| Compound | Space group | Case | Method | Remark | Result | expt. |
|---|---|---|---|---|---|---|
| AgTbTe<sub>2</sub> | P-42<sub>1</sub>m | at 1.5 GPa | DFT-HSE06 | - | calculated band gap 1.5 eV | - |
| lithium tetraiodoaluminate (LiAlI<sub>4</sub>) | I-4 | - | mBJ | - | electron effective mass 1.09 electron masses | - |
| InAuAt<sub>4</sub> | I-4 | - | PET-MAD-S 1.6 (machine-learned potential) | - | bulk modulus 10 GPa | - |
| ordered Cu<sub>2</sub>CdSi<sub>0.5</sub>Ge<sub>0.5</sub>S<sub>4</sub> | Pm | - | DFT-r2SCAN | - | electron effective mass 0.20 electron masses | - |
| ordered Al<sub>0.75</sub>In<sub>0.25</sub>Te | I-42m | - | DFT-HSE06 | - | volume 29 Å³ per atom | - |
| PbPd<sub>7</sub> | I4/mmm | - | PET-OMAD-S (machine-learned potential) | - | shear modulus (Hill average) 43.55 GPa; Young's modulus (Hill average) 120.2 GPa; elastic constant C11 204.0 GPa; elastic constant C12 139.7 GPa; elastic constant C13 153.2 GPa; elastic constant C33 200.1 GPa | - |
| ordered Ga<sub>0.75</sub>Al<sub>0.25</sub>P<sub>0.75</sub>As<sub>0.25</sub> | R3m | - | N12 | doubtful: it includes the strain energy of another functional's geometry | formation energy -0.4 eV per atom | - |
| SnHfSr<sub>2</sub>O<sub>6</sub> | C2/m | - | HLE17 | - | calculated band gap 4.5 eV | - |
| β-MgCl2 | P-3m1 | - | DD-RSH-CAM | - | calculated band gap 8.7 eV | MgCl2 (R-3m): band gap 9.2 eV |
| Ag<sub>4</sub>Au<sub>3</sub>PdSc<sub>4</sub> | Imm2 | - | DFT-r2SCAN | - | density of states within about 0.4 eV of the Fermi level 0.397 states/eV per atom; highest zone-centre vibration of the computed cell 242.7 cm⁻¹; energy of mixing from ScAuAg and ScPdAg in the I4mm structure -3.065 meV/atom | - |
| Ca<sub>3</sub>Sr<sub>3</sub>GeO<sub>8</sub> | C2/m | +3% biaxial strain in the (001) plane | M06-2X | - | calculated band gap 5.9 eV | - |
| Cr$_2$MoVN$_4$ | P3m1, #156 | - | DFT-PBEsol | - | volume 9 Å³ per atom | - |
| 3R-CuScO<sub>2</sub> | - | - | DFT (LDA) | - | formation energy -2.6 eV per atom | - |
| ZnPtAuHf | F-43m | - | HISS+SOC | - | density of states within about 0.2 eV of the Fermi level 0.366 states/eV per atom; mean Fermi velocity 8.423 10⁵ m/s | - |
| W<sub>4</sub>Nb<sub>2</sub>Ta<sub>2</sub>BC<sub>3</sub> | Cm | - | DFT-r2SCAN | - | density 13.88 g/cm³; mean distance to the nearest neighbour 2.148 Å; lattice constant a 9.599 Å; lattice constant b 6.193 Å; lattice constant c 7.178 Å; β of the conventional cell 131.8 ° | - |
| MoZn<sub>3</sub>N<sub>4</sub> | Pmn2<sub>1</sub> | -3% biaxial strain in the (001) plane | DFT-r2SCAN | - | lattice constant a 6.304 Å; lattice constant b 5.454 Å; lattice constant c 5.420 Å; density 6.204 g/cm³; mean distance to the nearest neighbour 1.905 Å; shortest distance from Mo to its first shell of neighbours 1.851 Å | MoZn3N4 (Pmn21): a = 6.549, b = 5.673, c = 5.311 Å (295 K, diffraction, on the paper's own axes) |
| Al<sub>7</sub>P<sub>2</sub>Sb<sub>5</sub> | R3m | on the lattice of Ga7P2Sb5 | DFT (LDA) | - | calculated band gap 0.3 eV | - |
| Al<sub>2</sub>Ni<sub>3</sub>Y | Cmmm | on the lattice of YNi3Ga2 | HISS | - | density of states within about 0.2 eV of the Fermi level 0.505 states/eV per atom | - |
| vanadium digermanide (VGe<sub>2</sub>) | I4/mmm | - | DFT-r2SCAN | - | density of states within about 0.2 eV of the Fermi level 0.407 states/eV per atom; mean Fermi velocity 5.193 10⁵ m/s; shear modulus (Hill average) 115.0 GPa; Young's modulus (Hill average) 273.1 GPa; elastic constant C11 232.1 GPa; elastic constant C12 122.9 GPa | - |
| Ru3Si | Fm-3m | on the lattice of Fe3Si | DFT-HSE06 | doubtful | calculated smallest direct gap 0.955 eV | - |
| SnTi<sub>2</sub> | P6<sub>3</sub>/mmc | at 12 GPa | vdW-DF3-opt2 | doubtful: the average over energy may be far from the value at the Fermi level itself, and can even change the other way | density of states within about 0.2 eV of the Fermi level 0.523 states/eV per atom | - |
| CsNa2Au3Br6 | C2/m | - | DFT-r2SCAN | - | formation energy -1.0 eV per atom | - |
| KTlPb2Cl6 | R3 | +2% biaxial strain in the (10-10) plane | DFT-PBEsol | - | energy relative to the unstrained cell 1.617 meV/atom; mean in-plane stress, positive in tension 0.401 GPa | - |
| Au<sub>5</sub>Co | Cmmm | - | r2SCAN-L | not the ground state | volume 17 Å³ per atom | - |
| Fe<sub>2</sub>LaSiP | I4mm | - | PBEsol+DMFT | - | calculated band gap 0.0 eV | - |
| CaCu2In | P4/mmm | - | MS2 | - | formation energy 0.0 eV per atom | - |
| TiGeP2O | Cc, No. 9 | - | LAK | - | volume 22 Å³ per atom | - |
| Be3Mg2CdSe6 | C2 | - | DFT-r2SCAN | - | hole mass (harmonic mean over directions) 0.451 m_e; highest zone-centre vibration of the computed cell 500.2 cm⁻¹; energy of mixing from BeMgSe2 and BeCdSe2 in the P-4m2 structure -0.526 meV/atom | - |
| TiCoPtAl | I-4m2 | - | DFT-PBEsol | - | volume 13 Å³ per atom | - |
| Mg<sub>2</sub>CaP<sub>2</sub> | P-3m1 | -3.6% uniaxial strain along [0001] | DFT-PBEsol | - | lowest optical phonon at the zone centre (negative if imaginary) 169.3 cm⁻¹; mean lattice thermal conductivity at 300 K 9.021 W/(m K); lattice thermal conductivity across the c axis at 300 K 8.896 W/(m K); lattice thermal conductivity along the c axis at 300 K 9.271 W/(m K); mean lattice thermal conductivity at 300 K with a single isotope of each element 9.251 W/(m K) | - |
| lithium peroxide (LiO) | P4<sub>2</sub>/mnm | -0.8% uniaxial strain along [100] | BLYP | - | calculated smallest direct gap 3.348 eV | unstrained LiO (P63/mmc): optical gap 3.0 eV (powder, 295 K, UV/Vis diffuse reflectance) |
| PdBi<sub>2</sub> | C2/m | - | DFT-HSE06 | - | volume 25 Å³ per atom | PdBi2 (I4/mmm): volume 24.46 Å³/atom (diffraction) |